Simulation summary

We ran DFT-r2SCAN on cubic bismuth zirconate (space group Fd-3m) and found that its formation energy from the elements is -2.5 eV per atom.
When rhombohedral GdHfN<sub>2</sub> (space group R-3m) is calculated with DFT-r2SCAN, the formation energy from the elements is -1.9 eV per atom.
We ran HSEsol on triclinic Ag<sub>3</sub>Al<sub>8</sub>Cu<sub>4</sub>Te<sub>16</sub>Tl (space group P1) (non-spin-polarized) and found that its formation energy from the elements is -0.4 eV per atom.
When triclinic Br<sub>6</sub>In<sub>2</sub>Sn (space group P-1) is calculated with r2SCAN+rVV10, the formation energy from the elements is -0.8 eV per atom.
When InGe2SbTe5 (space group P3m1) is calculated with r2SCAN+rVV10, the formation energy from the elements is -0.1 eV per atom.
When orthorhombic NiPrSi<sub>2</sub> (space group Cmcm) is calculated with DFT-r2SCAN, the formation energy from the elements is -0.8 eV per atom.
We ran r2SCANh on alpha-BIBO (space group C2) and found that its formation energy from the elements is -2.3 eV per atom.
When monoclinic La<sub>11</sub>LuO<sub>48</sub>Y<sub>12</sub> (space group Cm) is calculated with DFT-r2SCAN, the formation energy from the elements is -3.2 eV per atom.
We ran DFT-r2SCAN on TaNb4C5 (space group R-3m) and found that its formation energy from the elements is -0.6 eV per atom.
We ran r2SCAN+rVV10 on defect chalcopyrite mercury gallium telluride and found that its formation energy from the elements is -0.3 eV per atom.
We ran DFT-r2SCAN on tetragonal Au<sub>2</sub>Er (space group I4/mmm) and found that its formation energy from the elements is -1.0 eV per atom.
We ran r2SCANh on CuPN2 (space group I-42d) and found that its formation energy from the elements is -0.3 eV per atom.
We ran DFT-r2SCAN on B20 AlPt (space group P2<sub>1</sub>3) and found that its formation energy from the elements is -1.1 eV per atom. As measured, it has a formation enthalpy of -199.9 kJ/mol (quoted from the de Boer and Pretorius compilations).
We ran DFT-r2SCAN on rhombohedral CaHf<sub>5</sub>O<sub>15</sub>Ra<sub>4</sub> (space group R-3m) and found that its formation energy from the elements is -3.5 eV per atom.
When tetragonal CsOSe<sub>2</sub>Ti<sub>2</sub> (space group P4/mmm) is calculated with DFT-r2SCAN, the formation energy from the elements is -2.0 eV per atom.
We ran r2SCAN+rVV10 on orthorhombic Ga<sub>3</sub>Zr<sub>2</sub> (space group Fdd2) and found that its formation energy from the elements is -0.7 eV per atom.